| compound | symmetry | case | method | calculated lowest direct band-gap energy E_dir [eV] | lab value |
|---|---|---|---|---|---|
| Bi4Sb2Te9 | C2/m | 2D form, 2 layers | r2SCAN+D3(BJ) | 0.781 | - |
| AlGa2Sb3(11-20) | P3m1 | 4.4 Å film | r2SCAN meta-GGA | 1.579 | - |
| rock-salt PbSe | Fm-3m | (001) surface, 15.3 Å film | HSE06@PBE | 0.987 | bulk PbSe (rocksalt, Fm-3m): smallest direct gap 0.29 eV (300 K, direct) |
| InGaSe2 | R3m | sheet, 1 layer | PBE+D3(BJ) | 1.638 | - |
| 2H-Si0.5Ge0.5 | - | - | r2SCAN meta-GGA | 0.776 | - |
| Cl3Ga4N3 | Cm | 2D form, 1 layer | HSE06@PBE | 3.567 | - |
| ordered Zr0.5Ti0.5NI | Pmm2 | 2D form, 2 layers | HSE06 hybrid DFT | 1.084 | - |
| ordered ZnS0.5Te0.5 | R3m | - | HSE06@PBE | 1.137 | - |
| orthorhombic GeS | Pnma | 2D form, 2 layers | DFT-LDA | 1.385 | bulk GeS (Pnma): smallest direct gap 1.59 eV (single crystal, 295 K, photoreflectance) |
| Mo2S3Se | P21/m | sheet, 1 layer | HSE06 hybrid DFT | 2.152 | - |
| F6Rb2Si | Fm-3m | - | DFT (PBEsol) | 7.306 | - |
| Sr2MgB2S6 | C2/m | - | GLLB-SC | 3.397 | - |
| AgHF2 | R-3m | (11-20) surface, 3.7 Å film | HSE03 | 4.161 | - |
| GeSc2Se2Te2(100) | Imm2 | 11.2 Å film | DFT (PBEsol) | 0.771 | - |
| AlInO4Zn(11-20) | R3m | 8.2 Å film | DFT (PBE) | 1.679 | - |
| PdPtTe4(010) | P2_1/c | 6.8 Å film | DFT-LDA | 0.312 | - |
| ReSTe | F-43m | - | HSE06 hybrid DFT | 1.149 | - |
| ordered KCl0.5Br0.5(11-20) | R-3m | 9.0 Å film | DFT (PBE) | 4.103 | - |
| Au2O3(010) | Fdd2 | 13.0 Å film | DFT (PBEsol) | 0.243 | - |
| HfLi2O3 | C2/c | - | rSCAN | 5.046 | - |
| In2Ga2P3As | R3m | - | HSE06 hybrid DFT | 0.718 | - |
| ordered In0.5Ga0.5P0.5As0.5 | - | (11-20)-oriented film, about 8 Å thick (on the ordered crystal's own axes), with Sb for the outermost As | DFT (PBE) | 1.509 | - |
| 2H-AlP(10-10) | - | 6.7 Å film | HSE06 hybrid DFT | 2.908 | bulk AlP (phase not stated): smallest direct gap 3.62 eV (77 K) |
| Si2N2O | Cmc21 | - | r2SCAN+D4 | 5.632 | - |